Simulation summary

Task: estimate the HSEsol result for LiCuSnBr6 (R3).
Answer: V/N 26.4 Å^3/atom

Q: What does vdW-DF-cx give for orthorhombic La4O4S3 (No. 38)?
A: The D_calc is 5.55 g/cm³ and the formation energy with respect to competing phases is 1 meV per atom.

When Mg3Sb2 (P-3m1) is measured, the density is 4.088 g/cm³ (298 K).
Task: estimate the PBE result for trigonal Mg3Sb2 (No. 164).
Answer: D_calc 3.95 g/cm³ and cohesive energy (E_coh) 2.35 eV/atom

Q: What does r2SCAN+U give for rhombohedral Mg2FeMoO6 (No. 146)?
A: The V/N is 10.7 Å^3/atom.

Q: What does r2SCAN+D4 give for orthorhombic AlOI (No. 29)?
A: The V/N is 22.8 Å^3/atom.

Q: What does r2SCAN give for cubic TiRhCuIn (No. 216)?
A: The V/N is 15.3 Å^3/atom.

Task: estimate the r2SCAN result for rhombohedral Sc2W3Os (No. 166).
Answer: D_calc 12.87 g/cm³, formation energy with respect to competing phases 89 meV per atom, cohesive energy (E_coh) 6.81 eV/atom and N(E_F) 0.56 per eV per atom

Task: estimate the r2SCAN+U result for triclinic NaFeF3 (No. 2).
Answer: D_calc 3.51 g/cm³ and formation energy with respect to competing phases 16 meV per atom

Q: What does r2SCAN give for Cr3CAs (I4/mcm)?
A: The formation energy from the elements is -0.07 eV/atom.

Task: estimate the r2SCAN result for tetragonal CsPb (No. 134).
Answer: V/N 62.6 Å^3/atom

Task: estimate the r2SCAN result for zircon GdVO4.
Answer: formation energy from the elements -3.25 eV/atom

Q: What does r2SCAN give for Cs2HfI6 (Fm-3m)?
A: The D_calc is 4.86 g/cm³, the formation energy with respect to competing phases is -69 meV per atom and the cohesive energy (E_coh) is 3.16 eV/atom.

Task: estimate the r2SCAN result for cubic VCo2Cu (No. 225).
Answer: V/N 11.4 Å^3/atom

Task: estimate the PBEsol result for cubic LiCa2Tl (No. 225) (compare: elements).
Answer: V_PBEsol 27.56 Å^3/atom and E_f (PBEsol) -0.333 eV/atom

Task: estimate the r2SCAN result for monoclinic Rb2Hg2MnS4 (No. 15).
Answer: D_calc 5.15 g/cm³, formation energy with respect to competing phases 9 meV per atom and cohesive energy (E_coh) 2.84 eV/atom

Q: What does r2SCAN+rVV10 give for trigonal AuI (No. 162)?
A: The total magnetic moment per atom is 0.00 μ_B/atom.

Task: estimate the PBEsol against the same mixture result for Heusler MgNi2Sb (compare: mixture).
Answer: PBEsol decomposition energy ΔE_decomp (compound minus competing-phase mixture) 64 meV per atom

Q: What does HSE06 give for orthorhombic CdPt3O6 (No. 65)?
A: The total magnetic moment per atom is 0.00 μ_B/atom.

Task: estimate the vdW-DF-cx result for tetragonal CaSnS2 (No. 141).
Answer: formation energy from the elements -1.37 eV/atom

As measured, ReO3 (Pm-3m) has a volume of 13.02 Å³/atom (diffraction).
Q: What does PBE give for cubic ReO3 (No. 221)?
A: The V/N is 13.4 Å^3/atom.

Task: estimate the r2SCAN result for hexagonal KPt2Cu3 (No. 191).
Answer: total magnetic moment per atom 0.00 μ_B/atom

Q: What does PBEsol give for CeB4 (P4/mbm)?
A: The common logarithm of the Kondo scale T_K in K is 3.5, the Kondo-model probability of an empty cerium 4f shell is 30 % and the average 4f hybridisation strength Δ in the 3 eV window just below E_F is 176 meV.

Task: estimate the HSE06 result for monoclinic Au2AsPO6 (No. 8).
Answer: V/N 21.6 Å^3/atom

Task: estimate the DD-RSH-CAM with spin-orbit coupling result for orthorhombic CsPH2 (No. 38).
Answer: theoretical energy band gap 3.74 eV

Q: What does r2SCAN give for rhombohedral CuFe2O4 (No. 160)?
A: The V/N is 10.4 Å^3/atom.

Task: estimate the HSE06 result for cubic CsBaBiWO6 (No. 216).
Answer: theoretical direct band gap 3.31 eV

In the lab, LuFe6Ge6 (P6/mmm) shows an ordered moment of 1.45 μB (powder, for Fe, 295 K, neutron diffraction).
Task: estimate the PBE result for LuFe6Ge6 (P6/mmm).
Answer: maximum on-site magnetic moment 1.88 μ_B, μ_0M_s 0.00 T, absolute spin polarisation at the Fermi level 0.0 % and lowest energy among non-FM spin configurations, referenced to FM -21 meV per magnetic atom

Task: estimate the r2SCAN result for tetragonal RbWF4 (No. 127).
Answer: V/N 17.3 Å^3/atom

Task: estimate the rev-vdW-DF2 result for defect chalcopyrite ZnIn2Te4.
Answer: V/N 33.8 Å^3/atom

Task: estimate the PBE result for tetragonal Rh3As2 (No. 115).
Answer: total magnetic moment per atom 0.00 μ_B/atom

When CeFeO3 (Pnma) is measured, the density is 6.827 g/cm³ (perovskite, from unit-cell volume).
Task: estimate the r2SCAN result for perovskite CeFeO3.
Answer: D_calc 6.80 g/cm³, formation energy with respect to competing phases 39 meV per atom and cohesive energy (E_coh) 6.20 eV/atom

Q: What does r2SCAN+U give for orthorhombic RaLa2CoO5 (No. 71)?
A: The total magnetic moment per atom is 0.00 μ_B/atom.